DFT results

Crystal & Space group & lab value & Method & Result \\
\hline
Cd4Ca9Sr4O17 & No. 123 & - & HSE06 & calculated minimum direct band gap 2.64 eV \\
TlMgAs & No. 129 & - & HSE06 & calculated minimum direct band gap 0.88 eV; calculated band gap with SOC 0.22 eV \\
Si16O31 & No. 5 & - & HSE06 & calculated minimum direct band gap 6.64 eV \\
Ga2SiO5 & Pnma & - & r2SCAN & calculated minimum direct band gap 4.31 eV; calculated band gap with SOC 4.23 eV \\
SnGe6Si & P-42m & - & HSE06 & calculated minimum direct band gap 0.44 eV; calculated band gap with SOC 0.34 eV \\
IrSr3O6 & No. 14 & - & HSE06 & calculated minimum direct band gap 2.09 eV; calculated band gap with SOC 1.84 eV \\
Nb2Ti2Ba3O12 & No. 160 & - & HSE06 & calculated minimum direct band gap 3.95 eV; mass per unit volume 5.67 g/cc; E_hull (compound itself excluded from the hull) 56 meV per atom \\
W4K2O13 & No. 147 & - & HSE06 & calculated minimum direct band gap 3.83 eV \\
Sc2S3 & No. 70 & band gap = 2.78 eV & r2SCAN & calculated minimum direct band gap 1.41 eV \\
VSbI2 & P-3m1 & - & HSE06 & calculated minimum direct band gap 1.90 eV \\
NaNbSeS & P-6m2 & - & HSE06 & calculated minimum direct band gap 0.95 eV; calculated band gap with SOC 0.86 eV; mass per unit volume 5.00 g/cc; E_hull (compound itself excluded from the hull) 21 meV per atom \\
Ge2P2Se6 & No. 7 & Ge2P2Se6 (amorphous): density = 3.9 g/cm³ (glass) & HSE06+D3 & calculated minimum direct band gap 2.30 eV; calculated band gap with SOC 2.14 eV; mass per unit volume 4.65 g/cc; E_hull (compound itself excluded from the hull) 31 meV per atom \\
Nb2BaO4 & No. 57 & - & HSE06 & calculated minimum direct band gap 1.52 eV; calculated band gap with SOC 1.46 eV \\
AgLaOSe & No. 129 & - & r2SCAN & calculated minimum direct band gap 1.67 eV \\
Y4As2Se3 & P-3m1 & - & HSE06 & calculated minimum direct band gap 1.96 eV; calculated band gap with SOC 1.03 eV \\
ThZn2Rb2SeS4 & No. 12 & - & HSE06 & calculated minimum direct band gap 2.01 eV; calculated band gap with SOC 2.00 eV \\
CaCd(O2)2 & P21/c & - & HSE06 & calculated minimum direct band gap 4.10 eV; calculated band gap with SOC 3.96 eV \\
Sn2La2O7 pyrochlore & - & band gap = 4.3 eV (pyrochlore) & HSE06 & calculated minimum direct band gap 4.48 eV \\
Si9O4N6 & No. 4 & - & HSE06 & calculated minimum direct band gap 2.63 eV \\
SO2 & No. 41 & - & HSE06 & calculated minimum direct band gap 4.97 eV \\
AlCuP4 & No. 76 & - & HSE06 & calculated minimum direct band gap 1.80 eV \\
NiMg4Cu4O9 & No. 8 & - & HSE06 & calculated minimum direct band gap 3.40 eV; mass per unit volume 5.29 g/cc; E_hull (compound itself excluded from the hull) 28 meV per atom \\
perovskite MnCaO3 & No. 62 & band gap = 1.55 eV (onset of optical conductivity) & HSE06 & calculated minimum direct band gap 2.64 eV; mass per unit volume 4.67 g/cc; E_hull (compound itself excluded from the hull) 30 meV per atom \\
AlCdAsTe & No. 31 & - & HSE06 & calculated minimum direct band gap 1.66 eV; calculated band gap with SOC 1.52 eV \\